DFT results

Zr2HfN3 in Immm, on the lattice of Zr2NbN3
functional: HSE
calculated band gap: 0.00 eV

CsAgCaH4 in I4mm
functional: PET-OMAD-S+D3(BJ) (machine-learned potential)
remark: doubtful: it relaxed to a cell whose proportions differ from the given one's by over 8%; without LO-TO splitting
ω_max(Γ): 1547 cm⁻¹

InAlB2N4 in Pm
functional: MS-PBEl
effective mass of electrons: 0.36 m0

MnHfF6 in P-1
functional: HSE
remark: doubtful
formation energy from the elements: -3.60 eV/atom

InGa2AlN2As2 in Pm
functional: r²SCAN
density ρ: 5.502 g/cc
average nearest-neighbor distance: 2.133 Å
a: 6.392 Å
b-axis lattice constant: 3.566 Å
c-axis lattice parameter: 6.402 Å
angle between the a and c axes of the conventional cell: 108.3 deg

YCuSe2 in R-3m
functional: GGA-PBEsol
calculated band gap: 1.38 eV

Mg3Hf2TiIr3Al3 in Imm2, (001) plane strained biaxially by +1.5%
functional: GGA-PBEsol
E_strained − E_unstrained: 3.459 meV per atom
mean biaxial stress (tension positive): 2.357 GPa

CdHg3Se2Te2 in Cmm2
functional: PET-OMat-S (machine-learned potential)
volume per atom: 33.7 Å³ per atom

AuAlS2 in P42/m
functional: TASK
effective mass of electrons: 0.50 m0

TiMo2Se6 in P3m1, (0001) plane strained biaxially by -1%
functional: GFN1-xTB (tight binding)
remark: doubtful: it relaxed to a cell whose proportions differ from the given one's by over 8%
volume per atom: 19.5 Å³ per atom

CdZn2Se3 in P3m1
functional: HISS
calculated band gap: 2.27 eV

Fe3Ge in Fm-3m, (110) plane strained biaxially by +2%
functional: r²SCAN
volume per atom: 12.1 Å³ per atom
measured: unstrained Fe3Ge (P63/mmc): volume 12.21 Å³/atom (diffraction)

TaHfSi2P2 in P4mm, on the lattice of TaNbSi2P2
functional: r²SCAN
DOS within ~0.2 eV of E_F: 0.196 states/eV per atom
Drude plasma energy ħω_p averaged over directions: 4.140 eV
free-carrier plasma energy in the ab plane: 4.807 eV
intraband plasma energy for polarisation parallel to the c axis: 2.282 eV
product of resistivity and electron mean free path, averaged over directions: 21.33 10⁻¹⁶ Ω m²
ρ_0λ within the basal plane: 16.38 10⁻¹⁶ Ω m²

NiAs-type AuSn
functional: SOGGA
volume per atom: 22.2 Å³ per atom
measured: volume 22.35 Å³/atom (diffraction)

galena (lead sulfide)
functional: HSE
volume per atom: 26.6 Å³ per atom
measured: volume 25.86 Å³/atom (120 K, diffraction)

AlSc2In3N6 in P3m1
functional: r²SCAN+rVV10
remark: doubtful
hole eff. mass (directional harmonic avg.): 0.576 m0

SrCuGe in P63/mmc, (11-20) plane strained biaxially by +1.6%
functional: HSE
remark: without LO-TO splitting
ω_max(Γ): 216 cm⁻¹

Y2Cl2I3Br in P1
functional: LDA
remark: without LO-TO splitting
ω_max(Γ): 265 cm⁻¹

Mn5SSe3Te in R3m
functional: r²SCAN
remark: not the ground state
density ρ: 4.225 g/cc
average nearest-neighbor distance: 2.546 Å
a: 4.203 Å
c-axis lattice parameter: 51.74 Å
average of the 4 shortest interatomic distances from the Mn site: 2.582 Å

InAlGa2As2Sb2 in Pm
functional: SCAN
remark: doubtful: it includes the strain energy of another functional's geometry
energy relative to the composition-weighted average of InGa3As2Sb2 and InAl3As2Sb2 in their Pm forms: 2.112 meV per atom

ZrTiBSe in P-6m2
functional: MACE-MPA-0 (machine-learned potential)
lowest optical-branch frequency at the BZ center (negative for an imaginary mode): 101.5 cm⁻¹

Ga4AlInAs2Sb4 in C2
functional: r²SCAN
average distance d_avg from Al to the 4 nearest atoms: 2.574 Å
average distance d_avg from In to the 4 nearest atoms: 2.719 Å

Ba4RhAsBrCl in P2/m, +2% [010] uniaxial strain, lateral dimensions fixed
functional: GGA-PBEsol
remark: without LO-TO splitting
ω_max(Γ): 149 cm⁻¹

wurtzite cadmium selenide
functional: GGA-PBEsol
volume per atom: 28.1 Å³ per atom
measured: volume 28.05 Å³/atom (diffraction)

In4GaP3As2 in R3m, +3% [11-20] uniaxial strain, lateral dimensions fixed
functional: MACE-MPA-0 (machine-learned potential)
remark: without LO-TO splitting
ω_max(Γ): 321 cm⁻¹

Hf3TiRh2 in P4/mmm
functional: GGA-PBEsol
DOS within ~0.2 eV of E_F: 0.891 states/eV per atom
Hill shear modulus: 59.66 GPa
modulus of elasticity (Hill average): 159.1 GPa
C11: 233.1 GPa
C12: 139.8 GPa
C13: 119.2 GPa

TiHfNi in Fmmm, in the TiTaNi lattice
functional: HSE
DOS within ~0.2 eV of E_F: 0.596 states/eV per atom

Ti3S2O4 in C2/m
functional: LDA
remark: doubtful: it includes the strain energy of another functional's geometry
energy relative to the composition-weighted average of TiS2 and TiO2 in their P-3m1 forms: 16.42 meV per atom

Hg2Zn2Se3Te in Pm
functional: B1WC
calculated band gap: 0.71 eV

Ga2PSb in Cm, on the lattice of Ga2AsSb
functional: r²SCAN
remark: without LO-TO splitting
ω_max(Γ): 329 cm⁻¹

SrPdAg4 in P-6m2, (10-10) plane strained biaxially by -3%
functional: HSE
DOS within ~0.2 eV of E_F: 0.274 states/eV per atom
E_strained − E_unstrained: 16.62 meV per atom
mean biaxial stress (tension positive): -4.101 GPa

Mo2B3 in Imm2
functional: PET-OMat-S (machine-learned potential)
remark: without LO-TO splitting
ω_max(Γ): 813 cm⁻¹